Calculated properties

Q: What does rMS-RPBEl give for HfPt4Se9Te (P3m1) (+2.4% biaxial strain in the (0001) plane, other dimensions held)?
A: The computed band gap is 0.00 eV.

Task: estimate the mBEEF result for SnCuSb₂ (Cmmm, orthorhombic).
Answer: volume 23.5 Å^3/atom

Q: What does MS1 give for YCdGa (P63mc) (at 4 GPa)?
A: The volume is 21.2 Å^3/atom.

Q: What does DFT-PBEsol give for Ag3TaSe2Te2 (Cmm2)?
A: The low-frequency dielectric constant is 7.0.

Q: What does DFT-r2SCAN give for In₂Bi₂S₅O (P1, triclinic) ((010)-plane biaxial strain: -2.25%)?
A: The strain energy is 7.195 meV atom⁻¹ and the mean biaxial stress (tension positive) is -2.215 GPa.

Task: estimate the DFT-HSE06 result for Al₂ScN₃ (P6̄m2, hexagonal).
Answer: volume 11.0 Å^3/atom

Measurements on BaNi2As2 (I4/mmm) find a resistivity of 70 μΩ cm (in the basal plane, 295 K, four-probe).
Q: What does DFT-r2SCAN give for BaNi2As2 (C2/m)?
A: The resistivity ρ at 300 K is 46.3 μΩ cm.

Q: What does DFT-r2SCAN give for Ti₃GeTe₈ (P2, monoclinic)?
A: The density of states within about 0.4 eV of the Fermi energy is 0.583 states/eV per atom and the highest Γ-point phonon frequency of the simulation cell is 252.6 cm-1.

In experiments on unstrained BaZrO3 (cubic perovskite, Pm-3m), the smallest direct gap is 4.89 eV (UV-visible transmittance).
Q: What does DFT-HSE06 give for cubic barium zirconate (Pm3̄m, cubic) (+4.5% shear deformation between [110] and [001])?
A: The computed min. direct gap is 4.647 eV.

Q: What does GW (G₀W₀@r2SCAN) give for Al₃BAs₂P₂ (Fmm2, orthorhombic)?
A: The computed band gap is 1.75 eV.

Q: What does DFT-PBEsol give for SnHfSiGeO7 (P1) (-3.6% uniaxial strain along [001])?
A: The volume is 12.9 Å^3/atom.

Task: estimate the DFT-HSE06 result for Na₅RbP₂ (P3m1, trigonal).
Answer: computed min. direct gap 0.623 eV and hole eff. mass (directional harmonic avg.) 0.886 m_e